Formula	Space group	System	Functional	Remark	Result	experiment
TaNiGe	Pnma	-	r2SCAN, at 300 K with vibrations	-	mean atomic volume at room temperature (r²SCAN, lattice vibrations included) 14.10 Å3/atom	-
Al2SiO5	I41/amd	temperature: 600	DFT (r2SCAN)	-	highest principal lattice thermal conductivity (LTC) at 600 K from an r2SCAN phonon BTE calculation 11.06 W/(m K); isotopically pure average lattice thermal conductivity at 600 K (r2SCAN, BTE) 8.95 W/(m K); 4ph scattering rate Γ_4ph normalised by the total rate for heat-carrying modes at 600 K (BTE with r2SCAN force constants) 13.3 %; MFP below which phonons contribute 50% of κ_lat at 600 K (r²SCAN, BTE) 10.3 nm; lattice thermal conductivity κ_a at 600 K from r2SCAN BTE calculations 11.06 W/(m K); κ_ph(600 K) parallel to b from the Peierls–Boltzmann equation at the r²SCAN level 11.06 W/(m K)	-
PdHg	P6_3/mmc	-	DFT (r2SCAN)	-	E_form -0.05 eV/atom	PdHg (P4/mmm): formation enthalpy -11.3 kcal/mol, or -0.245 eV/atom
LiGaGe2N4	I-4	temperature: 300	DFT (r2SCAN)	-	c-axis lattice thermal conductivity at room temperature from the Boltzmann transport equation with r2SCAN 83.35 W/(m K); lattice thermal conductivity enhancement on isotopic purification at room temperature (r2SCAN) 13.3 %	-
La2BiTh2SbO2NH	Pmm2	-	hybrid DFT (HSE06)	-	E_form -2.13 eV/atom	-
BaAl2Ge2	I4/mmm	-	DFT (r2SCAN)	-	computed bandgap energy 0.00 eV	-
Au3Sn2Sb	P63/mmc	(10-10) surface	r2SCAN+rVV10	-	γ_surf 0.73 J m⁻²	-
GaBP2	I-42d	-	DFT (r2SCAN)	-	E_form -0.37 eV/atom	-
WSeS	R3m	carriers: electrons	full matrix elements in PBEsol, on HSE06's bands	not converged	electron mobility calculated with full electron–phonon matrix elements 590 cm²/(V s)	-
Cr(IO3)(SeO3)	P3	-	r2SCAN+U	-	largest e_33 over all crystal orientations 1.29 C/m²; maximum longitudinal piezoelectric strain coefficient 35.1 pC/N; largest shear piezoelectric strain constant 30.1 pC/N; hydrostatic piezoelectric coefficient d_h 25.1 pC/N; minimum principal strain per unit electric field along the polar axis -5.0 pC/N; largest thin-film transverse piezoelectric coefficient e31,f 0.42 C/m²	-
Ta2Nb6B	Cmcm	(021) surface	DFT (r2SCAN)	-	WF 3.61 eV	-
Sc7InSn4Se16	R3m	-	r2SCAN+rVV10	-	magnetic moment 0.00 μB/atom	-
CuAgP4	P2_1/c	-	DFT-PBEsol	-	E_form -0.09 eV/atom	-
NaLiB2C2	P-6m2	-	DFT (r2SCAN)	-	bulk elastic modulus 150 GPa	-
Y3ThN4	Pm-3m	-	DFT (r2SCAN)	-	crystallographic density D_x 7.47 g/cm3; decomposition energy ΔE_d (compound minus competing phases) 13 meV per atom; cohesive energy 6.58 eV/atom; electronic DOS g(E_F) 0.17 per eV per atom	-
KGa3Al2SnP6	P6_3mc	-	hybrid DFT (HSE06)	-	mean free path above which phonons carry half of the heat at room temperature (Boltzmann transport, HSE06) 48.2 nm; average lattice thermal conductivity without isotope scattering at room temperature from the Boltzmann transport equation using HSE06 12.49 W/(m K); 4ph share of the total scattering rate of heat-carrying phonons at room temperature (HSE06 phonon BTE) 12.4 %	-
KNaGdScS4	P21/m	-	Meep, on r2SCAN with the gap of HSE06	-	ER of the wire-grid polarizer (WGP) at 193 nm 53.3 dB; WGP transmission T (λ = 193 nm) 28 %	-
CdInGaSnP4	I-4	-	HSE06+D3	-	E_form -0.26 eV/atom	-
Mg2AsI6F	P-1	(01-1) face	DFT (r2SCAN)	-	γ_surf 0.08 J m⁻²	-
Pr3Ge2Br	P-3m1	-	r2SCAN+rVV10	-	E_form -1.22 eV/atom	-
beta-Ta2N	-	-	DFT (r2SCAN)	-	E_form -1.03 eV/atom	formation enthalpy -270.7 kJ/mol (298.15 K, combustion bomb calorimetry)
Ca3YO4	Cmmm	-	DFT (r2SCAN)	-	mean atomic volume 13.7 Å3/atom	-
SrPa2O6	P-3m1	-	Boltzmann equation in r2SCAN	-	r2SCAN BTE coherent share of κ_lat at room temperature 6.45 %; κ_L,max/κ_L,min at room temperature (r2SCAN, BTE) 1.56; minimum over directions of the lattice thermal conductivity κ_l at room temperature from r2SCAN Boltzmann transport 5.28 W/(m K); mean relative phonon linewidth at room temperature (BTE, r2SCAN) 2.25 %; average lattice thermal conductivity at room temperature (r2SCAN) 7.2 W/(m K)	-
Ta2O5	C2	-	r2SCAN+rVV10	-	E_form -2.73 eV/atom	Ta2O5 (β, orthorhombic): formation enthalpy -3.0313 eV/atom